Task: estimate the PBE result for Li5In3O4 (space group C2/m).
Answer: volume 14 Å³ per atom

Q: What does SCAN give for GaIn4ScN6 (space group P3m1)?
A: The electron effective mass is 0.13 electron masses.

Q: What does HSE06 give for an atomically thin sheet of MoW2Ti2S10 (using the Nb2W2MoS10 cell parameters)?
A: The ionization energy is 6.5 eV.

Task: estimate the LDA result for oP10-FeB4 (-2.4% biaxial strain parallel to (100), zero out-of-plane strain).
Answer: density of states within about 0.2 eV of the Fermi level 0.310 states/eV per atom, energy relative to the unstrained cell 20.98 meV/atom and mean in-plane stress, positive in tension -21.66 GPa

Task: estimate the LAK result for Sc2GaInN4 (space group R3m) ((0001) plane strained biaxially by -1.5%).
Answer: calculated band gap 1.9 eV

Task: estimate the PBEsol result for InBi (space group Pmmn) (-2% biaxial strain in the (001) plane).
Answer: volume 29 Å³ per atom
In experiments on unstrained InBi (P4/nmm), the volume is 29.88 Å³/atom (diffraction).

Task: estimate the r2SCAN result for hexagonal close-packed Ir (pressurized to 20 GPa).
Answer: lowest optical phonon at the zone centre (negative if imaginary) 135.1 cm⁻¹

Q: What does PBE+D3(BJ) give for ZnO (space group P42/mnm) (-0.5% biaxial strain in the (001) plane)?
A: The calculated smallest direct gap is 0.766 eV.
Experimentally, unstrained ZnO (P63mc) has a band gap of 3.2 eV (bulk).

Task: estimate the PBE result for TaZnNdPbO6 (space group F-43m) (pressurized to 20 GPa).
Answer: volume 12 Å³ per atom

Task: estimate the GLLB-SC result for chalcopyrite ZnSiAs2.
Answer: calculated band gap 1.9 eV
When it is measured, the band gap is 1.7 eV (chalcopyrite, 300 K, direct).

Q: What does PET-MAD-S 1.6 (machine-learned potential) give for TlScRbCsCl6 (space group F-43m)?
A: The volume is 34 Å³ per atom.

Q: What does MACE-MPA-0 (machine-learned potential) give for RuAl (space group Pm-3m) (using the AlNi cell parameters) (remark: without LO-TO splitting)?
A: The highest zone-center phonon is 396 cm⁻¹.